CdSn2GeO4 (Cm) was studied in LDA (remark: doubtful), where its hole conductivity effective mass (directional harmonic mean) equals 1.706 m_e.

Within GFN1-xTB (tight binding), open-framework silicon (Si24) (Cmcm) (at 2 GPa) is found to have a hole conductivity effective mass (directional harmonic mean) of 0.447 m_e. In the lab, Si (Fd-3m) at ambient pressure shows a hole mass of 0.55 m_e (averaged mass).

Ba3Ti2SnO9 (Cmmm) was studied in GGA-PBEsol, where its hole conductivity effective mass (directional harmonic mean) equals 1.123 m_e.

SnSi7C8 (P3m1) was studied in GFN1-xTB (tight binding), where its hole conductivity effective mass (directional harmonic mean) equals 1.731 m_e.

Li2TaNbO6 (C2) (+1% uniaxial strain along [001]) was studied in GGA-PBEsol (remark: doubtful), where its hole conductivity effective mass (directional harmonic mean) equals 1.512 m_e.

monoclinic silver carbonate (-2.4% uniaxial strain along [010]) was studied in r²SCAN (remark: doubtful), where its hole conductivity effective mass (directional harmonic mean) equals 1.165 m_e.

marcasite iron disulfide was studied in GGA-PBEsol (remark: doubtful), where its hole conductivity effective mass (directional harmonic mean) equals 0.847 m_e.

Within WC, Na2SiO3 (Cmc21) (+1% biaxial strain in the (010) plane) (remark: doubtful) is found to have a hole conductivity effective mass (directional harmonic mean) of 3.175 m_e.

A sheet of Ge2PBr (+2.4% uniaxial strain along a shortest lattice vector) was studied in GGA-PBE, where its hole conductivity effective mass (directional harmonic mean) equals 0.384 m_e, its energy difference ΔE with respect to the unstrained lattice equals 3.463 meV per atom and its in-plane uniaxial stress (+ tensile, − compressive) equals 2.105 N/m.

Within GGA-PBE, Y2In2AlN5 (Imm2) (at 6 GPa) (remark: doubtful) is found to have a hole conductivity effective mass (directional harmonic mean) of 0.568 m_e.

Ba2TiSnO6 (P4/mmm) was studied in LDA (VWN) (remark: doubtful), where its hole conductivity effective mass (directional harmonic mean) equals 1.127 m_e.

LaScO3 (P3m1) was studied in GGA-PBEsol, where its hole conductivity effective mass (directional harmonic mean) equals 1.968 m_e, its C11 equals 204.6 GPa, its C12 equals 155.2 GPa, its C13 equals 83.10 GPa and its C33 equals 144.2 GPa.

GeSn2N4 (P21/m) (+1.8% shear strain between [100] and [010]) was studied in AM05 (remark: doubtful), where its hole conductivity effective mass (directional harmonic mean) equals 4.787 m_e.

Within GGA-PBEsol, Ge5SnN8 (Pm) (remark: doubtful) is found to have a hole conductivity effective mass (directional harmonic mean) of 5.545 m_e.

Hf2GeSiO8 (I-4m2) was studied in GGA-PBE, where its hole conductivity effective mass (directional harmonic mean) equals 2.598 m_e.

Ge2Sb4SeTe7 (Cm) (-1.6% uniaxial strain along [010]) was studied in rVV10 (remark: doubtful: the gap is so narrow that the bands may be inverted), where its hole conductivity effective mass (directional harmonic mean) equals 0.113 m_e.

Within LDA, Rb3BrI2 (P4/mmm) is found to have a hole conductivity effective mass (directional harmonic mean) of 0.818 m_e.

Within GFN1-xTB (tight binding), 2H-tungsten diselenide (P63/mmc) (-2% biaxial strain in the (0001) plane) (remark: doubtful) is found to have a hole conductivity effective mass (directional harmonic mean) of 0.909 m_e. In experiments on WSe2 (monolayer, P63/mmc), the hole mass is 0.45 m_e (monolayer, temperature dependence of Shubnikov-de Haas oscillation amplitude).

Within GGA-PBE, GeSi2O6 (C222) (+2% uniaxial strain along [010]) (remark: doubtful) is found to have a hole conductivity effective mass (directional harmonic mean) of 2.886 m_e.

cadmium thioaluminate (CdAl2S4) (I-4) (at 4 GPa) was studied in GGA-PBEsol (remark: doubtful), where its hole conductivity effective mass (directional harmonic mean) equals 0.524 m_e.

Within r2SCAN+rVV10, Y3Sc2In3N8 (Cm) is found to have a hole conductivity effective mass (directional harmonic mean) of 0.558 m_e.

Within RPBE, BaSrZr2O6 (P4/mmm) (remark: doubtful) is found to have a hole conductivity effective mass (directional harmonic mean) of 1.276 m_e.

Ga3AlO6 (Cm) (+2% uniaxial strain along [010]) was studied in GGA-PBEsol (remark: doubtful), where its hole conductivity effective mass (directional harmonic mean) equals 4.591 m_e.

Sn2ZrTiO6 (P4mm) was studied in LDA, where its hole conductivity effective mass (directional harmonic mean) equals 0.445 m_e.

Within GGA-PBEsol, HZO (HfZrO4) (Cmmm) (+1.5% biaxial strain in the (001) plane) is found to have a hole conductivity effective mass (directional harmonic mean) of 2.194 m_e.

La2ScAlO6 (P4/mmm) (at 8 GPa) was studied in GGA-PBE (remark: doubtful), where its hole conductivity effective mass (directional harmonic mean) equals 1.152 m_e.

antifluorite potassium selenide (+3% biaxial strain in the (001) plane, other dimensions held) was studied in PBEsol+SOC (remark: doubtful), where its hole conductivity effective mass (directional harmonic mean) equals 2.904 m_e.

Within LDA, CdI2-type magnesium iodide (P-3m1) (+2% biaxial strain in the (0001) plane) is found to have a hole conductivity effective mass (directional harmonic mean) of 0.495 m_e, an energy difference ΔE with respect to the unstrained lattice of 4.705 meV per atom and an average in-plane stress (σ_xx + σ_yy)/2 (tensile > 0) of 1.154 GPa.

Within PBE+D3, Al3AsSb2 (I-4m2) is found to have a hole conductivity effective mass (directional harmonic mean) of 0.183 m_e, a G_VRH of 33.23 GPa, an E_VRH of 83.51 GPa, a C11 of 107.6 GPa and a C12 of 22.23 GPa.

Within GGA-PBEsol, Pb3HfZrO7 (I4mm) is found to have a hole conductivity effective mass (directional harmonic mean) of 0.615 m_e.

Within vdW-DF2, MoSSe (Cm) (+1.5% biaxial strain in the (100) plane) is found to have a hole conductivity effective mass (directional harmonic mean) of 0.777 m_e.

MgZn4S5 (R3m) (+2% biaxial strain in the (0001) plane) was studied in LDA, where its hole conductivity effective mass (directional harmonic mean) equals 0.459 m_e, its energy difference ΔE with respect to the unstrained lattice equals 6.848 meV per atom and its average in-plane stress (σ_xx + σ_yy)/2 (tensile > 0) equals 2.948 GPa.